ordered Hf0.25Zr0.75O2 [C222, orthorhombic]; DFT-PBEsol (remark: without LO-TO splitting); highest zone-center phonon frequency: 791 cm⁻¹
half-Heusler MgNiBi [F-43m], at 3 GPa; DFT-PBE (remark: without LO-TO splitting); highest zone-center phonon frequency: 233 cm⁻¹
chalcopyrite cadmium germanium arsenide, ε_biax = +0.75% in the (001) plane; DFT-r2SCAN (remark: without LO-TO splitting); highest zone-center phonon frequency: 260 cm⁻¹ [experiment: CdGeAs2 (I-42d): highest zone-centre phonon 274 cm⁻¹ (at room temperature, by Raman scattering, on a slice of an ingot)]
HfSe2 (hafnium diselenide), ultrathin sheet; PET-OMAD-S (machine-learned potential) (remark: without LO-TO splitting); highest zone-center phonon frequency: 219 cm⁻¹
Cu5NiSn2 [Pmm2, orthorhombic]; PET-OMat-S (machine-learned potential) (remark: without LO-TO splitting); highest zone-center phonon frequency: 222 cm⁻¹
Ru5Cu3 [Im-3m, cubic]; SevenNet-l3i5 (machine-learned potential) (remark: without LO-TO splitting); highest zone-center phonon frequency: 232 cm⁻¹
YAgO2 [P6_3/mmc, hexagonal], ε_biax = +2.4% in the (0001) plane; DFT-PBE (remark: without LO-TO splitting); highest zone-center phonon frequency: 614 cm⁻¹
hexagonal diamond (carbon); PET-OMat-S (machine-learned potential) (remark: without LO-TO splitting); highest zone-center phonon frequency: 1268 cm⁻¹ [experiment: C (diamond, Fd-3m): highest zone-centre phonon 1332 cm⁻¹ (single crystal, Raman)]
HfNbTi2O8 [Cmm2, orthorhombic]; MACE-MPA-0 (machine-learned potential) (remark: without LO-TO splitting); highest zone-center phonon frequency: 684 cm⁻¹
anatase TiO2 [I41/amd], +1.2% uniaxial strain along [001]; rev-vdW-DF2 (remark: doubtful: the differences between the cells may be largely numerical noise or rounding; without LO-TO splitting); highest zone-center phonon frequency: 620 cm⁻¹ [experiment: unstrained TiO2 (anatase, I41/amd): highest zone-centre phonon 639 cm⁻¹ (powder, Raman)]
FeNiSi4 [P4/mmm, tetragonal]; PET-OMat-S (machine-learned potential) (remark: without LO-TO splitting); highest zone-center phonon frequency: 372 cm⁻¹
HfGeO4 (hafnium germanate) [P-42_1m, tetragonal]; DFT-PBE (remark: without LO-TO splitting); highest zone-center phonon frequency: 787 cm⁻¹
Cd3S2Se [P3m1, trigonal]; DFT-PBEsol (remark: without LO-TO splitting); highest zone-center phonon frequency: 291 cm⁻¹
AlTiCN [P4/mmm, tetragonal]; PET-OMat-S (machine-learned potential) (remark: without LO-TO splitting); highest zone-center phonon frequency: 595 cm⁻¹
YAuO2 [P6_3/mmc, hexagonal], ε_biax = -1.5% in the (0001) plane; DFT-PBE (remark: without LO-TO splitting); highest zone-center phonon frequency: 659 cm⁻¹
Ba2FeNbO6 [P4/mmm]; PET-OMat-S (machine-learned potential) (remark: not the ground state; without LO-TO splitting); highest zone-center phonon frequency: 658 cm⁻¹
Li3Ge2 [P4/mbm, tetragonal]; DFT-PBE (remark: without LO-TO splitting); highest zone-center phonon frequency: 407 cm⁻¹
NaLaO2 (sodium lanthanum oxide) [R-3m, rhombohedral]; MACE-MPA-0 (machine-learned potential) (remark: without LO-TO splitting); highest zone-center phonon frequency: 403 cm⁻¹
ordered CdS0.25Se0.25Te0.5 [Pm, monoclinic], pressure: 2 GPa; DFT-PBEsol (remark: without LO-TO splitting); highest zone-center phonon frequency: 274 cm⁻¹
ordered Mg0.5Zn0.5O [P4/mmm, tetragonal], ε_biax = +3% in the (001) plane; PET-OMat-S+D3(BJ) (machine-learned potential) (remark: without LO-TO splitting); highest zone-center phonon frequency: 552 cm⁻¹
wurtzite AlP [P63mc], +3% uniaxial strain along [1-100]; DFT-PBE (remark: without LO-TO splitting); highest zone-center phonon frequency: 417 cm⁻¹
MnVAsSb [P3m1, trigonal]; PET-OMat-S (machine-learned potential) (remark: without LO-TO splitting); highest zone-center phonon frequency: 239 cm⁻¹
CsCl-type nickel monoaluminide, ε_biax = -0.8% in the (110) plane; DFT-PBEsol (remark: without LO-TO splitting); highest zone-center phonon frequency: 319 cm⁻¹
ordered AlP0.25As0.5Sb0.25 [Pm, monoclinic]; DFT-PBE (remark: without LO-TO splitting); highest zone-center phonon frequency: 392 cm⁻¹